Calculations on Mn2AlB2 MAB phase (Cmmm) with HSEsol yield a theoretical VBM–CBM gap of 0.00 eV. As measured, Mn2AlB2 (Cmmm) has a band gap of 0 eV (metallic, no gap). Calculations on trigonal CsHgInF6 (P312) with HSE12 yield a theoretical lowest direct bandgap of 5.635 eV. With PBEsol, we obtain for rhombohedral NaMgZnBO3Br2 (R3) a formation energy of -2.00 eV atom⁻¹. Calculations on CuAgHgSnSe2Te2 (C2) with PBEsol yield a bulk modulus K of 52 GPa. Calculations on monoclinic Ag3CuIn2 (Pm) (sheared by +0.75% between the [001] and [010] axes) with PBEsol yield a density of states within about 0.2 eV of the Fermi energy of 0.265 states/eV per atom, an energy difference ΔE with respect to the unstrained lattice of 0.132 meV/atom and a σ_shear of 0.293 GPa. Calculations on trigonal HgAlSBr (P3m1) (in the HgAlSCl lattice) with r2SCAN+D3(BJ) (remark: without LO-TO splitting) yield a highest phonon wavenumber at q = 0 (without LO–TO splitting) of 521 cm⁻¹. With PBEsol, we obtain for Ba2ScAsS6 (Fm-3m) a frequency of the highest optical mode at Γ in the computed cell of 358.9 cm⁻¹, a ν (Hill average) of 0.260, a longitudinal acoustic velocity (polycrystalline average) of 5.014 km s⁻¹, a polycrystalline shear wave velocity of 2.857 km s⁻¹ and a Debye temperature (elastic) of 332.4 K. With PET-OMAD-S (machine-learned potential), we obtain for tetragonal KAuC2 (P4/mmm) a V/N of 23.1 Å³ per atom. With CHGNet 0.3.0 (machine-learned potential), we obtain for Ti6O (P-31m) (-2% uniaxial strain along [11-20]) (remark: without LO-TO splitting) a highest phonon wavenumber at q = 0 (without LO–TO splitting) of 201 cm⁻¹. With vdW-DF3-opt1, we obtain for orthorhombic Li2In (Cmcm) a formation energy of -0.33 eV atom⁻¹. Calculations on W2N (P63/mmc) (+3% biaxial strain in the (10-10) plane) with PBEsol yield a theoretical VBM–CBM gap of 0.00 eV. Calculations on VNbCN (R-3m) with PBEsol yield a room-temperature resistivity of 45.4 μΩ-cm. Calculations on orthorhombic LaAlTa2O8 (Imm2) with r²SCAN yield a m_h* (harmonic average over directions) of 1.277 m0. Calculations on TiTa2W3 (P4/mmm) with r²SCAN yield a ρ of 16.10 g/cc, an avg. NN distance r_NN of 2.775 angstrom, a lattice parameter a of 3.218 angstrom, a c-axis lattice parameter of 9.571 angstrom and a mean distance d_avg of the 8 nearest atoms from the W site of 2.779 angstrom. Calculations on rhombohedral Sn2GeSiO6 (R3) with LAK (remark: doubtful: it includes the strain energy of another functional's geometry) yield a formation energy of -2.04 eV atom⁻¹. Calculations on trigonal InAlPAs (P3m1) (at 2 GPa) with PBEsol yield a theoretical VBM–CBM gap of 1.32 eV.